DFT results

formula & symmetry & system & method & volume [Å³/atom] & observed \\
\hline
Sr3PbO4 & Pmn2_1 & - & r²SCAN & 17.5 & - \\
hemimorphite (Zn4Si2O7(OH)2·H2O) & - & - & r2SCAN+rVV10 & 11.4 & volume 11.48 Å³/atom (diffraction) \\
La3Ag8Al3 & C2/m & - & r²SCAN & 21.5 & - \\
Cu2GaBO4 & I-4 & - & HSEsol & 9.5 & - \\
ScCu3 & Pm-3m & - & r²SCAN & 14.3 & - \\
BaAu2O4 & I4_1/a & - & r2SCAN+U & 15.4 & volume 15.14 Å³/atom (diffraction) \\
TaNiAs & Pnma & - & r²SCAN & 14.0 & - \\
K2HgGeTe4 & I-42m & - & r²SCAN & 34.0 & - \\
BaMg11Hg & C2/m & - & r2SCAN+rVV10 & 24.6 & - \\
Nb2Ir6B & Fm-3m & - & r²SCAN & 14.1 & - \\
CaLaCoNbO6 & Pc & - & r2SCAN+U & 12.4 & - \\
GdAuGa2 & Cmcm & - & r²SCAN & 19.4 & - \\
Ti8O & P-3m1 & - & r²SCAN & 15.7 & - \\
cadmium polonide & F-43m & - & r²SCAN & 38.4 & volume 37.01 Å³/atom (diffraction) \\
samarium vanadate & I4_1/amd & - & HSE & 14.0 & volume 13.89 Å³/atom (diffraction) \\
B2 thorium monotelluride & - & - & r2SCAN+rVV10 & 28.4 & volume 28.27 Å³/atom (diffraction) \\
NaPr2NbO6 & P2_1/c & - & r²SCAN & 13.6 & - \\
Pt2Al & Pmma & - & r²SCAN & 14.6 & - \\
CsCl-type ZrPd & - & - & LDA & 17.6 & - \\
TlPrS2 & R-3m & - & r²SCAN & 28.7 & - \\
Zr3SnO7 & P2_1 & - & r²SCAN & 14.8 & - \\
Mg2Ni2Ta2O9 & P-3c1 & - & r2SCAN+U & 10.7 & - \\
Mg2Ga2Ti2O9 & P-3c1 & no spin & r2SCAN+U & 10.1 & - \\
Mo5Te2Se6 & Cmce & - & r2SCAN+D4 & 20.1 & - \\
Ca2SnS4 & Cmmm & - & r²SCAN & 25.3 & - \\
Ti8O13 & R-3 & - & r²SCAN & 11.5 & - \\
Sr3PtZn2 & Pnma & - & r²SCAN & 29.7 & - \\
BeAl2SiN4 & I-42m & - & HSE & 9.4 & - \\
La3Rh4P4 & Immm & - & r²SCAN & 18.6 & - \\
monoclinic Gd2MoO6 & - & - & r2SCAN+U+rVV10 & 13.0 & - \\
Nb4VSe8 & P6_3/mmc & - & r²SCAN & 20.8 & - \\
Cr3B4 & Immm & - & r²SCAN & 8.2 & volume 8.20 Å³/atom (diffraction) \\